BaSCNCl in P21/m, monoclinic by HSE06 => mean atomic volume 24 Å³/atom [experiment: volume 23.32 Å³/atom (diffraction)]
WSnCu6S8 in P-4m2, tetragonal by HSE06 => calculated E_gap 0.6 eV
BWO in Aea2, orthorhombic by r2SCAN+rVV10, without spin-orbit coupling, averaged at 300 K, over all directions => mean hole effective mass mh* 3.93 m0
AlFe5Mn2 in I4/mmm, tetragonal by r2SCAN => G-modulus 59 GPa, Young's modulus E 155 GPa
strontianite (strontium carbonate) in Pnma, orthorhombic, (201) surface by r2SCAN+rVV10 => surface energy 0.7 J m⁻²
Ta2V3C4 in C2/m, (101) surface by r2SCAN => surface energy 2.2 J m⁻²
CrNiRh2 in P4/mmm, no spin by r2SCAN => calculated E_gap 0.0 eV
CoMnO3 in R-3 by r2SCAN+U => formation energy per atom -1.7 eV/atom